Calculated properties

Measurements on C8H6N2S6 (P21/c) find a volume of 13.60 Å³/atom (150 K, diffraction). r2SCAN+D3(BJ) gives monoclinic C8H6N2S6 in P21/c, No. 14 a volume of 13.4 Å³/atom.
r2SCAN+SOC predicts that tetragonal LaCuAuGa2 intermetallic in I-4m2, No. 119 has a volume of 19.7 Å³/atom.